C3H9Li2NO7S (P-1): calculated and measured properties

### Volume
| source | value | notes |
|---|---|---|
| r²SCAN+rVV10 | 8.68 Å³/atom | calculated |
| lab | 9.17 Å³/atom | 296 K, diffraction |